First-principles data

BaSi2 (space group P6/mmm)
functional: r2SCAN+rVV10
volume per atom: 24.8 Å^3/atom
measured: volume = 26.87 Å³/atom (diffraction)

ZrO2: monoclinic ZrO2 with 1 N, 1 Ti and 1 H added, and 1 Zr removed, in charge state −2, structure ea6363
functional: our DFT code (PBEsol)
energy difference ΔE with respect to the starting configuration: -2.25 eV

Cu3Sc2Ba (space group I4/mmm), (001) face
functional: r2SCAN
surface formation energy: 0.24 J m⁻²

HgVO3 (space group P-1)
functional: r2SCAN+rVV10
volume per atom: 14.0 Å^3/atom

CsAsO3 (space group R-3)
functional: vdW-DF3-opt2
volumetric mass density: 4.54 g cm⁻³

ZrNF (space group P21/c)
functional: HSE06+D3
enthalpy of formation: -2.73 eV atom⁻¹

SnMgNdSb (space group P4/nmm), (102) face
functional: PET-MAD, on structures that it relaxed and DFT didn't
remark: on (102), with the saddle 0.47 eV below the gas
NH3 dissociation barrier starting from the gas-phase molecule, with energies and relaxed structures from a machine-learned interatomic potential: 0.00 eV

TaW (B2) evaluated at 0 on the W-richness scale
functional: PBE
average surface energy: 2.49 J m⁻²
work-function variation: 444 meV
average surface stress: 1.60 N/m

SrMnO7N (space group R3m)
functional: HSE06
calculated E_g^dir: 3.31 eV

CdCs2S2 (space group Ibam)
functional: r2SCAN+rVV10
net magnetic moment μ: 0.00 Bohr magnetons per atom

chalcopyrite SnBeAs2
functional: r2SCAN+rVV10
minimum anti-site pair energy: 0.95 eV

RhThP (space group I41md), (112) face
functional: r2SCAN
remark: on the Rh side of (112), nearest to Rh
r2SCAN energy of CH4 fragments coadsorbed on neighboring sites: -0.31 eV

Ag2SrSi2 (space group I4/mmm), (101) face
functional: PBE
surface formation energy: 0.88 J m⁻²

CdHg2F6 (space group I4/mmm)
functional: DD-r2SCANH with spin-orbit coupling
DD-r2SCANH minimum direct gap minus fundamental gap: 0.00 eV

GaInAs2 subjected to a strain of +1%
functional: VASP (HSE06, coarse mesh)
radiative B coefficient: 0.569 10⁻¹⁰ cm³/s
direct electron Auger coefficient Cn (log10): -28.51 cm⁶/s
min(ΔE_ΓX, ΔE_ΓL): 0.632 eV

Ir6BaB2 (space group P4/mmm), (001) face, terminated at a different atomic plane
functional: PBE
surface formation energy: 1.11 J m⁻²